Simulation summary

Task: estimate the r²SCAN result for a (151) slab of Cr₂B₃ (space group Cmcm).
Answer: surface energy γ 2.5 J m⁻²

Task: estimate the Boltzmann equation in r2SCAN result for In₂Se₂S (space group P6₁) (temperature: 300).
Answer: orientation-averaged phonon thermal conductivity at 300 K from r²SCAN Boltzmann transport calculations 1.31 W/(m·K), smallest principal value of the lattice thermal conductivity tensor at 300 K calculated with the r²SCAN functional 1.27 W/(m·K), ratio of the largest to the smallest principal lattice thermal conductivity at 300 K calculated with r2SCAN 1.1, mode-averaged phonon linewidth normalized by frequency at 300 K with the r2SCAN meta-GGA 3.1 % and Wigner coherence term as a fraction of the total lattice thermal conductivity at 300 K (r2SCAN, Boltzmann transport) 12.33 %

Task: estimate the perturbation theory (r2SCAN) result for aragonite CaCO₃.
Answer: high-frequency dielectric constant used as input to AMSET 2.8

Q: What does r²SCAN give for the (311) surface of spinel MgRh2O4 (space group Fd-3m)?
A: The surface energy γ is 1.9 J m⁻².

Measurements on Ca2SiO4 (P21/c) find a volume of 12.32 Å³/atom (diffraction).
Task: estimate the r²SCAN result for Ca2SiO4 (space group Imma).
Answer: atomic volume 12 Å^3/atom

Task: estimate the r²SCAN result for La2Pd2In (space group P4/mbm).
Answer: r2SCAN logarithmically averaged phonon energy ħω_log 8.8 meV, clean-limit London penetration depth (r2SCAN) 72 nm, clean-limit coherence length (r2SCAN) 244 nm, relative width of the superconducting gap distribution on the Fermi surface (r2SCAN functional) 42 % and λ⟨ω²⟩ (r2SCAN) 62 meV²

Task: estimate the r2SCAN+U result for ZnCo3Fe8O16 (space group P-4m2).
Answer: frequency of the lowest Γ-point optical mode 119 cm^-1

Task: estimate the r²SCAN result for SrTiGeO₅ (space group P2₁/c).
Answer: ρ 4.67 g/cm³, formation energy with respect to competing phases -18 meV per atom and cohesive energy 5.93 eV/atom

Task: estimate the r²SCAN result for a (411) slab of Nb₅AlSn₂ (space group I4/mcm).
Answer: surface energy γ 2.0 J m⁻²

In the lab, Ba2OTe (P4/nmm) shows an optical gap of 3.0 eV (approximate value).
Task: estimate the r²SCAN result for Ba₂OTe (space group P4/nmm).
Answer: theoretical bandgap 0.9 eV

As measured, ScN (Fm-3m) has a smallest direct gap of 2.1 eV (rock-salt) and a density of 4.21 g/cm³ (cubic, theoretical (fully dense) density).
Task: estimate the HSE06 result for rock-salt ScN (space group Fm-3m).
Answer: theoretical minimum direct energy gap 2.00 eV and ρ 4.33 g/cm³

Q: What does r²SCAN give for Ti₄SiN₃ (space group P6₃/mmc)?
A: The relative width of the superconducting gap distribution on the Fermi surface (r2SCAN functional) is 43 %, the clean-limit coherence length (r2SCAN) is 54 nm, the clean-limit London penetration depth (r2SCAN) is 58 nm, the λ⟨ω²⟩ (r2SCAN) is 1069 meV² and the r2SCAN logarithmically averaged phonon energy ħω_log is 32.0 meV.

Task: estimate the Boltzmann equation in r2SCAN, with Mg's mass set to 65.4 result for MgSb2O6 (space group P42/mnm) (temperature: 300, mass of: Mg, mass: 65.4).
Answer: κ_l,avg (300 K, BTE, r2SCAN, mass of one element modified) 31.23 W/(m·K), largest principal value of the r2SCAN BTE lattice thermal conductivity tensor at 300 K with the mass of one element artificially altered 34.85 W/(m·K), smallest principal component of the lattice thermal conductivity tensor at 300 K from the Boltzmann transport equation with r²SCAN and a modified mass for one element 29.42 W/(m·K), lattice thermal conductivity anisotropy κ_max/κ_min at 300 K with one element's mass changed (BTE, r2SCAN) 1.18, isotopically pure average lattice thermal conductivity at 300 K (r2SCAN, BTE, one element's mass changed) 32.27 W/(m·K) and mean relative phonon linewidth at 300 K (BTE, r2SCAN, one element's mass changed) 0.78 %

Q: What does r²SCAN give for Zr5Si2Sb2 (space group Cmce)?
A: The formation energy from the elements is -0.9 eV/atom.

Task: estimate the HSE06 result for BaTeO3 (space group P21/m).
Answer: magnetic moment 0.0 μB/atom

Task: estimate the r²SCAN result for Y₂MnFeO₆ (space group P2₁/c).
Answer: formation energy from the elements -2.9 eV/atom

Task: estimate the r2SCAN+rVV10 result for a (101) slab of Bi₂S₃ (space group Pnma).
Answer: surface energy γ 0.4 J m⁻²

Task: estimate the r²SCAN result for Rb₂KAlF₆ (space group Fm-3m).
Answer: electron DOS mass 0.50 m_e, hole density-of-states effective mass 27.39 m_e, smallest vertical gap to the next band up among states near the conduction band edge 2.14 eV, electron effective mass in the lightest direction 0.51 m_e, electron effective mass in the heaviest direction 0.51 m_e and absolute CBM offset between spin channels 0.00 eV

Q: What does PBEsol, with the gap widened to HSE06's give for ZnGa₂GeN₄ (space group I-42m)?
A: The electronic dielectric constant with a scissor shift to the HSE06 band gap is 5.3 and the static dielectric constant ε_0 with a scissor correction to the HSE06 gap is 10.0.

Q: What does r2SCAN, from the optical spectrum give for Mo₄BeC₂ (space group Cmcm)?
A: The conduction-electron plasma energy is 3.85 eV.

Task: estimate the r²SCAN result for Ca₂TiSnSi₂O₁₀ (space group P-1).
Answer: magnetic moment 0.0 μB/atom

Task: estimate the HSE06+D3 result for Cu₂ZnSiTe₄ (space group Pmn2₁).
Answer: atomic volume 26 Å^3/atom

Q: What does r²SCAN give for CuSiPS (space group R3m)?
A: The EPC constant λ at a p-type doping level of 0.1 holes/atom (r2SCAN) is 0.14, the ω_log (r2SCAN, 0.1 holes/atom) is 17.5 meV, the superconducting critical temperature T_c at a hole doping of 0.1 per atom (anisotropic theory, r2SCAN) is 0.0 K and the SC transition temperature (r2SCAN, hole-doped, 0.1 h⁺/atom) is 0.0 K.

In the lab, CuGaSeS (I-42d) shows an optical gap of 1.92 eV (temperature not clearly stated, probably 77 K, absorption).
Q: What does HSE06 give for CuGaSeS (space group I2₁2₁2₁)?
A: The theoretical minimum direct energy gap is 1.75 eV, the ρ is 4.95 g/cm³ and the formation energy with respect to competing phases is 9 meV per atom.